Calculated properties

As measured, CoLiO2 (R-3m) has a formation enthalpy of -678.1 kJ/mol (powder, 298 K, high-temperature oxide melt drop solution calorimetry). According to PBE+U, layered CoLiO2 has a heat of formation of -1.69 eV atom⁻¹. When EuMg2Sb2 (P-3m1) is measured, the saturation moment per atom is 1.4 μB (trigonal CaAl2Si2-type, single crystal, in a saturating field, 1.8 K, isothermal magnetization up to 5.5 T). According to HSEsol, EuMg<sub>2</sub>Sb<sub>2</sub> (P-3m1) (remark: in its own antiferromagnetic order) has a net magnetization of 0.00 μB/atom. At the revPBE+D3 level, B19 TiPt (Pmma) shows a net magnetization of 0.00 μB/atom. When CaO (Fm-3m) is measured, the formation enthalpy is -634.9 kJ/mol (cubic, 298 K). At the revTPSS level, rock-salt CaO (Fm-3m) shows a heat of formation of -3.01 eV atom⁻¹. At the mBJ level, hausmannite (Mn<sub>3</sub>O<sub>4</sub>) (DFT+U geometry obtained with the r2SCAN functional) shows a calculated E<sub>g</sub>^dir of 2.08 eV. Experiment gives Cr (Im-3m) a = 2.88 Å (bulk). According to r2SCAN+rVV10, bcc Cr has an a-axis length of 2.945 Å. In the lab, Sn2P2Se6 (P21/c) shows a = 6.808, b = 7.682, c = 11.667 Å (single crystal, 293 K, single-crystal X-ray diffraction, on the paper's own axes). According to PBE0, Sn2P2Se6 (P21/c) has an a-axis length of 6.868 Å, a cell length b of 7.967 Å, a lattice parameter c of 11.973 Å and a beta of 124.36 °. In experiments on RuGa2 (Fddd), a = 8.19, c = 8.712 Å (orthorhombic TiSi2 type, ceramic, powder XRD, on the paper's own axes). At the OFR2 level, RuGa<sub>2</sub> (Fddd) shows an a-axis length of 4.713 Å, a cell length b of 8.173 Å and a lattice parameter c of 8.661 Å. Measurements on K3YF6 (P21/c) find a = 6.338, b = 6.543 Å (single crystal, single-crystal X-ray diffraction, on the paper's own axes). At the r2SCAN0 level, cryolite-type K<sub>3</sub>YF<sub>6</sub> (P2<sub>1</sub>/c) shows an a-axis length of 6.274 Å, a cell length b of 6.543 Å, a lattice parameter c of 10.797 Å and a beta of 124.20 °. At the B3LYP level, BaV<sub>6</sub>O<sub>11</sub> (P6<sub>3</sub>/mmc) shows a site-resolved spin magnetic moment of V of 1.53 μB. Experiment gives Nb5Ga3 (I4/mcm) a = 10.32, c = 5.06 Å (W5Si3 type). At the PBE level, Nb<sub>5</sub>Ga<sub>3</sub> (I4/mcm) shows an a-axis length of 10.355 Å and a lattice parameter c of 5.079 Å. At the rev-vdW-DF2 level, KY(TeO<sub>3</sub>)<sub>2</sub> (Pnma) shows a heat of formation of -2.00 eV atom⁻¹. At the BEEF-vdW level, SrMgF<sub>4</sub> (P2<sub>1</sub>) shows a heat of formation of -3.88 eV atom⁻¹. In the lab, TiO2 (I41/amd) shows a formation enthalpy of -939.7 kJ/mol (anatase, 298 K). At the SCAN level, anatase (TiO<sub>2</sub>) shows a heat of formation of -3.38 eV atom⁻¹. As measured, GaTe (C2/m) has a band gap of 1.8 eV (layered, 0 K). According to LC-ωPBE, m-GaTe (at the r2SCAN+rVV10 geometry) has a calculated energy gap of 5.87 eV. According to SCAN, PtTe (R-3m) has a heat of formation of -0.52 eV atom⁻¹.